First-principles data

- Ti$_{4}$AlGeC$_{2}$ (#187): PET-OMat-S (machine-learned potential) shear modulus (Hill average) 109.2 GPa, Young's modulus (Hill average) 261.3 GPa, elastic constant C11 288.6 GPa, elastic constant C12 81.89 GPa, elastic constant C13 62.62 GPa, elastic constant C33 298.7 GPa
- Sb$_{2}$S (#64), under an applied pressure of 6 GPa: PBEsol lattice constant a 3.661 Å, lattice constant b 13.43 Å, lattice constant c 10.84 Å, density 6.866 g/cm³, mean distance to the nearest neighbour 2.650 Å
- cobalt(II) sulfate (#63), biaxially strained by +1.2% in the (100) plane: r2SCAN lattice constant a 5.147 Å, lattice constant b 7.954 Å, lattice constant c 6.577 Å, density 3.824 g/cm³, mean distance to the nearest neighbour 1.562 Å, shortest distance from S to its first shell of neighbours 1.459 Å [experiment: CoSO4 (Cmcm): a = 5.198 Å (298 K, powder X-ray diffraction, on the paper's own axes); unstrained CoSO4 (low-temperature orthorhombic, NiSO4 type, Cmcm): density 3.87 g/cm³ (powder, 298 K)]
- gold (#229): LDA (remark: doubtful) volume 17 Å³ per atom [experiment: Au (Fm-3m): volume 16.88 Å³/atom (293 K, diffraction)]
- nitratine (sodium nitrate) (#167): RPBE calculated band gap 3.1 eV
- ordered Hf$_{0.25}$Zr$_{0.75}$O$_{2}$ (#115), biaxially strained by +2.25% in the (100) plane, cell otherwise fixed: PBE calculated band gap 4.1 eV
- HfMoSi (#62): PBE density of states within about 0.4 eV of the Fermi level 0.443 states/eV per atom
- Ag$_{2}$In$_{2}$SeTe$_{3}$ (#6), Pm atomic arrangement with 50% mixed pairs: PBE+D3(BJ) density of states within about 0.4 eV of the Fermi level 0.195 states/eV per atom
- Sn$_{2}$CGe (#115): rev-vdW-DF2 calculated band gap 0.0 eV
- ordered TlCl$_{0.5}$Br$_{0.5}$ (#74): PBEsol density 6.534 g/cm³, mean distance to the nearest neighbour 3.191 Å, lattice constant a 9.103 Å, lattice constant b 12.87 Å, lattice constant c 9.098 Å
- TiSiN$_{2}$O (#9): GW (G₀W₀@PBE) calculated smallest direct gap 4.360 eV
- Ag$_{2}$InVF$_{7}$ (#74): PBE+U net magnetic moment 0.3 μB per atom
- Sc$_{2}$PbSnO$_{6}$ (#25): LAK calculated band gap 1.4 eV
- Hg$_{2}$MnAlO$_{5}$ (#46): r2SCAN calculated gap between filled and empty bands at the mesh's k-points, which can be wider than the band gap (0 if under 0.1 eV) 0.00 eV
- MoSiC$_{2}$ (#156), biaxially strained by +2.4% in the (0001) plane: PBE strain normal to the (0001) plane -1.274 %
- Pb$_{2}$HfSnO$_{6}$ (#123): PBE mean electron effective mass 0.28 electron masses